DFT results

Sn2Sb2Se5 [Cm], -1% uniaxial strain along [100] by r2SCAN -> volume 29 Å³ per atom
CaF2 [Fm-3m], -1% biaxial strain in the (001) plane by PBE (remark: without LO-TO splitting) -> highest zone-center phonon frequency 319 cm⁻¹ [experimental value: unstrained CaF2 (fluorite, Fm-3m): highest zone-centre phonon 323 cm⁻¹ (single crystal, 300 K, Raman spectroscopy)]
Ni2LuB2C [I4/mmm], -1% biaxial strain in the (110) plane by PBE -> strain normal to the (110) plane 0.655 %
Ga6AlYN8 [C2/m] by SevenNet-0 (machine-learned potential) (remark: without LO-TO splitting) -> highest zone-center phonon frequency 665 cm⁻¹